| Formula | Space group | System | experiment | Functional | Remark | Result |
|---|---|---|---|---|---|---|
| Y$_2$NBi | P4/nmm | (110) plane strained biaxially by -1% | - | r2SCAN meta-GGA | - | volume 23.0 Å³/atom |
| MgHg4STe4 | Imm2 | -3% uniaxial strain along [001], other dimensions held | - | MACE-MPA-0 (machine-learned potential) | - | energy relative to the unstrained cell 4.622 meV/atom; uniaxial stress, positive in tension -1.414 GPa |
| B2 PdCu | Pm-3m | - | volume 13.34 Å³/atom (diffraction) | EAM (force field) | - | volume 13.7 Å³/atom |
| LaY$_3$Sb$_2$Se$_2$ | Pm | -1.5% biaxial (100) strain at constant perpendicular cell length | - | DFT (PBEsol) | - | lowest optical phonon at the zone centre (negative if imaginary) 64.04 cm⁻¹ |
| Sc$_3$HfCu$_2$ | P4/mmm | - | - | optPBE-vdW | - | formation energy -0.19 eV/atom |
| InGa$_5$P$_5$Sb | P3m1 | - | - | r2SCAN meta-GGA | - | volume 22.5 Å³/atom |
| LiTiRuBi | F-43m | lattice parameters set to LiTiRuSb values | - | HSE06 hybrid DFT | - | theoretical smallest direct gap 1.989 eV |
| W$_2$Nb$_2$Si$_7$Ge | I4mm | - | - | PET-MAD-S 1.6 (machine-learned potential) | - | lowest optical phonon at the zone centre (negative if imaginary) 147.2 cm⁻¹ |
| ScSb$_2$Se$_2$S$_2$Br | C2/m | -2% axial strain in the [010] direction | - | r2SCAN+D3(BJ) | - | energy relative to the unstrained cell 2.777 meV/atom; uniaxial stress, positive in tension -1.784 GPa |
| MgCuZn$_3$O$_5$ | Imm2 | - | - | SevenNet-l3i5 (machine-learned potential) | - | formation energy -1.44 eV/atom |
| SrCaRu$_2$SiGe | P4mm | - | - | HSEsol | - | volume 21.1 Å³/atom |
| ZrV$_4$W | F-43m | - | - | optB88-vdW | - | lowest optical phonon at the zone centre (negative if imaginary) 140.5 cm⁻¹ |
| V$_3$PdCu | Fmm2 | - | - | AM05 | - | theoretical band gap 0.00 eV |
| C2H3CuClN | P21/m | - | - | r2SCAN meta-GGA | doubtful: it includes the strain energy of another functional's geometry | formation energy -0.13 eV/atom |
| TiTe2 | P63mc | - | - | DFT-LDA | - | density of states within about 0.2 eV of the Fermi level 0.498 states/eV per atom |
| Cd$_3$ZnSe$_3$Te | Cm | at a pressure of 1.5 GPa | - | DFT (PBEsol) | - | volume 27.2 Å³/atom |
| In$_2$AlP$_2$As | P3m1 | (0001) plane strained biaxially by -4.5% | - | TM | - | volume 22.9 Å³/atom |
| Au$_3$Ga | Pm-3m | - | - | HSE06 hybrid DFT | - | volume 17.2 Å³/atom |
| BeZn$_3$SeTe$_3$ | Cm | - | - | r2SCAN+SOC | - | volume 25.6 Å³/atom |
| IrNiGe$_4$ | P4/mmm | - | - | optB88-vdW | - | volume 17.2 Å³/atom |
| In$_4$PAsN$_2$ | P-42m | - | - | DFT (PBEsol) | - | formation energy 0.06 eV/atom |
| TaNb2CN2 | Amm2 | - | - | r2SCAN meta-GGA | - | phonon-limited resistivity at 300 K 26.8 μΩ cm |
| LaOs$_2$Si$_2$ | I4/mmm | - | - | r2SCAN+rVV10 | - | density of states within about 0.2 eV of the Fermi level 0.445 states/eV per atom |
| PtAu | P4/mmm | 1/1 SL | - | r2SCAN+SOC | - | resistivity times mean free path, ρλ (along c) 10.56 10⁻¹⁶ Ω m² |
| ZnAgCu | I4mm | - | - | DFT-LDA | - | volume 13.3 Å³/atom |
| monoclinic BaCO$_3$ | - | - | BaCO3 (Pnma): highest zone-centre phonon 1520 cm⁻¹ (unpolarised Raman) | DFT (PBEsol) | without LO-TO splitting | highest zone-center phonon frequency 1428 cm-1 |
| monoclinic Pt$_3$Si | - | - | Pt3Si (phase not stated): formation enthalpy -211 kJ/mol, or -0.546 eV/atom (298 K) | HSE06 hybrid DFT | - | formation energy -0.66 eV/atom |
| Ge2Se3 | R-3m | - | - | vdW-DF-cx | - | density of states within about 0.2 eV of the Fermi level 0.470 states/eV per atom |
| Ca$_2$SiGe$_3$O$_{10}$ | P-1 | - | - | DFT (PBEsol) | - | mean electronic relative permittivity 3.779; long-wavelength refractive index (mean over directions) 1.944 |
| TiRuIrSn | I-4m2 | - | - | PET-OMAD-S (machine-learned potential) | - | bulk modulus 217 GPa |
| K$_2$TlAsCl$_6$ | R3 | +1.6% biaxial (11-20) strain at constant perpendicular cell length | - | optB88-vdW | - | theoretical smallest direct gap 2.398 eV |
| BaIrF$_6$ | R-3m | +1.5% biaxial (11-20) strain at constant perpendicular cell length | - | AM05+SOC | doubtful: the run may have ended in a false, metastable or unconverged electronic or spin state | net magnetic moment 0.00 μB/atom |